EuNbO3 (Imma): theory against experiment

Volume. Calculations give 12.96 Å³/atom with r²SCAN. Measurements give 12.99 Å³/atom (300 K, diffraction) and 12.92 Å³/atom (90 K, diffraction).